{"compound": "Nb6CP5", "space_group": "P2/m", "system": "at 9 GPa", "method": "DFT (PBE)", "density of states within about 0.4 eV of the Fermi level [states/eV per atom]": 0.550}
{"compound": "Ti3C2Si", "space_group": "P6_3/mmc", "method": "DFT (r2SCAN)", "density of states within about 0.4 eV of the Fermi level [states/eV per atom]": 0.294}
{"compound": "KFeF3", "space_group": "P4/mmm", "system": "at 1.5 GPa", "method": "rSCAN", "density of states within about 0.4 eV of the Fermi level [states/eV per atom]": 0.674, "largest spin moment on one atom [μB]": 3.692, "experiment": "KFeF3 (Pm-3m) at ambient pressure: ordered moment 4.42 μB (for Fe)"}
{"compound": "MoFeCdAl9", "space_group": "P-6m2", "method": "PBE+rVV10L", "density of states within about 0.4 eV of the Fermi level [states/eV per atom]": 0.474}
{"compound": "TiTaGeSi3", "space_group": "C222", "method": "DFT-LDA", "density of states within about 0.4 eV of the Fermi level [states/eV per atom]": 0.304}
{"compound": "Rh2NiAgAl12", "space_group": "I4/mmm", "system": "at 4 GPa", "method": "DFT-LDA", "density of states within about 0.4 eV of the Fermi level [states/eV per atom]": 0.345}
{"compound": "HfZrMo2N4", "space_group": "P-6m2", "system": "+2% biaxial strain in the (0001) plane", "method": "DFT (PBEsol)", "remark": "doubtful: the average over energy may be far from the value at the Fermi level itself, and can even change the other way", "density of states within about 0.4 eV of the Fermi level [states/eV per atom]": 0.326}
{"compound": "Zr6NbN7", "space_group": "R-3m", "system": "-0.5% biaxial strain in the (0001) plane", "method": "DFT (PBEsol)", "density of states within about 0.4 eV of the Fermi level [states/eV per atom]": 0.332, "energy relative to the unstrained cell [meV/atom]": 0.809, "mean in-plane stress, positive in tension [GPa]": -2.280}
{"compound": "9R Li", "space_group": "R-3m", "method": "WC", "density of states within about 0.4 eV of the Fermi level [states/eV per atom]": 0.468}
{"compound": "Hf3Nb2S10", "space_group": "I4/mmm", "method": "DFT-LDA", "density of states within about 0.4 eV of the Fermi level [states/eV per atom]": 0.703}
{"compound": "W2MoReS8", "space_group": "Imm2", "system": "-3.6% uniaxial strain along [100], other dimensions held", "method": "GFN1-xTB (tight binding)", "remark": "doubtful: it relaxed to a cell whose proportions differ from the given one's by over 8%", "density of states within about 0.4 eV of the Fermi level [states/eV per atom]": 0.235, "energy relative to the unstrained cell [meV/atom]": 11.01, "uniaxial stress, positive in tension [GPa]": -5.331}
{"compound": "HfV4C3", "space_group": "P6_3/mmc", "system": "at 5 GPa", "method": "DFT (r2SCAN)", "density of states within about 0.4 eV of the Fermi level [states/eV per atom]": 0.641}
{"compound": "delta-MoN", "space_group": "P6_3mc", "method": "DFT (PBEsol)", "density of states within about 0.4 eV of the Fermi level [states/eV per atom]": 0.399}
{"compound": "Co4NiSi10", "space_group": "Immm", "system": "-1.6% biaxial strain in the (001) plane", "method": "DFT (r2SCAN)", "density of states within about 0.4 eV of the Fermi level [states/eV per atom]": 0.266, "energy relative to the unstrained cell [meV/atom]": 7.423, "mean in-plane stress, positive in tension [GPa]": -6.205}
{"compound": "Hf2SSeTe2", "space_group": "P3m1", "system": "P3m1 order with 20% unlike pairs", "method": "PW91", "density of states within about 0.4 eV of the Fermi level [states/eV per atom]": 0.217}
{"compound": "NbZr5N6", "space_group": "C2/m", "method": "DFT-LDA", "density of states within about 0.4 eV of the Fermi level [states/eV per atom]": 0.357}
{"compound": "RuCo2Ni2Si10", "space_group": "R3m", "system": "+3% uniaxial strain along [1-100], other dimensions held", "method": "DFT (PBEsol)", "density of states within about 0.4 eV of the Fermi level [states/eV per atom]": 0.290, "energy relative to the unstrained cell [meV/atom]": 8.556, "uniaxial stress, positive in tension [GPa]": 7.113}
{"compound": "V4AlC3 MAX phase", "system": "+1.5% biaxial strain in the (0001) plane", "method": "DFT (PBEsol)", "density of states within about 0.4 eV of the Fermi level [states/eV per atom]": 0.455}
{"compound": "Nb4CN3", "space_group": "P3m1", "system": "P3m1 order with 12% unlike pairs", "method": "DFT (r2SCAN)", "density of states within about 0.4 eV of the Fermi level [states/eV per atom]": 0.396, "energy relative to the P-6m2 order [meV/atom]": -25.02}
{"compound": "Co8GeSi7", "space_group": "Pm", "method": "DFT (PBE)", "remark": "doubtful", "density of states within about 0.4 eV of the Fermi level [states/eV per atom]": 0.506}
{"compound": "BiVC2", "space_group": "P3m1", "method": "PBE+D3(BJ)", "density of states within about 0.4 eV of the Fermi level [states/eV per atom]": 0.423}
{"compound": "Fe12Pt3Pd", "space_group": "I4/mmm", "system": "-1% uniaxial strain along [001]", "method": "DFT (PBEsol)", "density of states within about 0.4 eV of the Fermi level [states/eV per atom]": 1.182, "spin polarisation near the Fermi level [%]": -31.22, "largest spin moment on one atom [μB]": 2.637, "energy relative to the unstrained cell [meV/atom]": 0.203, "uniaxial stress, positive in tension [GPa]": -0.645}
{"compound": "ZnCdCuO3", "space_group": "P4mm", "method": "DFT-LDA", "density of states within about 0.4 eV of the Fermi level [states/eV per atom]": 0.317, "largest spin moment on one atom [μB]": 0.000}
{"compound": "hexagonal FeGe", "space_group": "P6/mmm", "system": "no spin", "method": "DFT (PBE)", "remark": "doubtful", "density of states within about 0.4 eV of the Fermi level [states/eV per atom]": 1.569}
{"compound": "SnPb4Si", "space_group": "P3m1", "system": "at 4.5 GPa", "method": "PW91", "density of states within about 0.4 eV of the Fermi level [states/eV per atom]": 0.267}
{"compound": "VTa2C3", "space_group": "P-3m1", "system": "on the lattice of HfTa2C3", "method": "WC+SOC", "density of states within about 0.4 eV of the Fermi level [states/eV per atom]": 0.469}
{"compound": "Ni2Ge", "space_group": "Pnma", "system": "+2.25% shear strain between [010] and [001]", "method": "DFT (r2SCAN)", "remark": "doubtful: the average over energy may be far from the value at the Fermi level itself, and can even change the other way", "density of states within about 0.4 eV of the Fermi level [states/eV per atom]": 0.462}
{"compound": "TaVSe5", "space_group": "Cmmm", "method": "DFT (r2SCAN)", "density of states within about 0.4 eV of the Fermi level [states/eV per atom]": 0.638}
{"compound": "CrB4", "space_group": "Pnnm", "method": "DFT (r2SCAN)", "density of states within about 0.4 eV of the Fermi level [states/eV per atom]": 0.108}
{"compound": "LiAuSb", "space_group": "P-43m", "method": "DFT (PBEsol)", "density of states within about 0.4 eV of the Fermi level [states/eV per atom]": 0.430, "energy relative to the F-43m order [meV/atom]": 91.57}
{"compound": "TiSiGe", "space_group": "C2/m", "method": "WC", "density of states within about 0.4 eV of the Fermi level [states/eV per atom]": 0.333}
{"compound": "Co3S4", "space_group": "Fd-3m", "method": "RPBE", "density of states within about 0.4 eV of the Fermi level [states/eV per atom]": 0.675}